Calculated properties

Within HSE06, the Ru(Al) defect in chalcopyrite AgAlS2 (site fraction 1/10) is found to have a computed widest band gap in the vicinity of the Fermi level of 1.170 eV, a computed energy separation between the highest filled and lowest empty states of 1.170 eV, a net μ_spin per cell of 1 Bohr magnetons and a maximum atom-resolved spin moment of 0.639 Bohr magnetons. Experiment gives undoped AgAlS2 (I-42d) a band gap of 3.13 eV (single crystal, room-temperature gap). Au substituting for Ni (next to 6 Al and 6 Ni) in Ni5Al3 (Cmmm) (1 in 20) was studied in PBEsol, where its density of states within about 0.4 eV of the Fermi energy equals 0.467 states/eV per atom.